{"compound": "copper magnesium chloride Cu₂MgCl₄", "space_group": "#5", "method": "BEEF-vdW", "atomic volume [Å³/atom]": 24.0}
{"compound": "mercury zinc telluride Hg₅Zn₂Te₇", "space_group": "#166", "method": "BEEF-vdW", "remark": "doubtful: it includes the strain energy of another functional's geometry", "enthalpy of formation [eV per atom]": 0.04}
{"compound": "intermetallic CoPdNi₄", "space_group": "#12", "system": "uniaxial strain ∥ [100]: +3%", "method": "r2SCAN meta-GGA", "D(E) averaged from about 0.2 eV below to about 0.2 eV above EF [states/eV per atom]": 0.970, "degree of spin polarisation around EF [%]": -71.24, "max. atomic spin moment ms [Bohr magnetons]": 2.067, "strain-induced change in total energy [meV per atom]": 4.938, "tension-positive uniaxial stress [GPa]": 4.730}
{"compound": "silver hexafluoroantimonate(V) (AgSbF₆)", "space_group": "#225", "method": "r2SCAN meta-GGA", "remark": "doubtful", "orientationally averaged effective hole mass (harmonic average) [m_0]": 2.772}
{"compound": "CrSn2O6", "space_group": "P42/mnm", "method": "LAK", "net magnetic moment μ [Bohr magnetons per atom]": 0.22}
{"compound": "gold strontium arsenide Au₄SrAs₂", "space_group": "#166", "method": "PET-MAD-S 1.6 (machine-learned potential)", "modulus of rigidity (Hill average) [GPa]": 10.61, "Hill-averaged Young's modulus [GPa]": 30.32, "C11 [GPa]": 118.9, "C12 [GPa]": 85.82, "C13 [GPa]": 41.77, "C33 [GPa]": 89.07}
{"compound": "ZnAl2Se2S2", "space_group": "P-4", "method": "PET-OMat-S (machine-learned potential)", "enthalpy of formation [eV per atom]": -0.92}
{"compound": "Y₂SeH₄", "space_group": "#166", "method": "vdW-DF-C09", "atomic volume [Å³/atom]": 12.2}
{"compound": "intermetallic Mg₃Au₄Al", "space_group": "#139", "method": "PET-MAD-S 1.6 (machine-learned potential)", "incompressibility [GPa]": 93}
{"compound": "K₃BiAs₆Se₁₂", "space_group": "#147", "method": "DFT (PBEsol)", "atomic volume [Å³/atom]": 28.0}
{"compound": "C₂₆H₂₆Br₂N₂Se₃", "space_group": "#2", "method": "r²SCAN+D3(BJ)", "calculated direct band gap [eV]": 0.946}
{"compound": "hafnium palladium nickel phosphide Hf₃Pd₂Ni₂P₄", "space_group": "#6", "method": "MACE-MPA-0 (machine-learned potential)", "remark": "without LO-TO splitting", "highest Γ-point phonon frequency [cm^-1]": 323}
{"compound": "GePb₅C₅Sn", "space_group": "#25", "method": "DFT-LDA", "remark": "doubtful: it includes the strain energy of another functional's geometry", "enthalpy of formation [eV per atom]": 1.23}
{"compound": "iridium germanide IrGe", "space_group": "#216", "method": "HSE06 hybrid DFT", "vL (polycrystal) [km s⁻¹]": 3.819, "vt (polycrystal) [km s⁻¹]": 1.090, "Debye temperature ΘD from the average sound velocity [K]": 135.2, "measured": "IrGe (Pnma): Debye temperature 160 K (polycrystal, calorimetric, T^3 term of normal-state low-temperature heat capacity)"}
{"compound": "W₂V₂S₅Te₃", "space_group": "#6", "method": "rev-vdW-DF2", "D(E) averaged from about 0.4 eV below to about 0.4 eV above EF [states/eV per atom]": 0.576}
{"compound": "vanadium molybdenum silicide V₃Mo₃Si₂", "space_group": "#155", "method": "r2SCAN meta-GGA", "atomic volume [Å³/atom]": 13.6}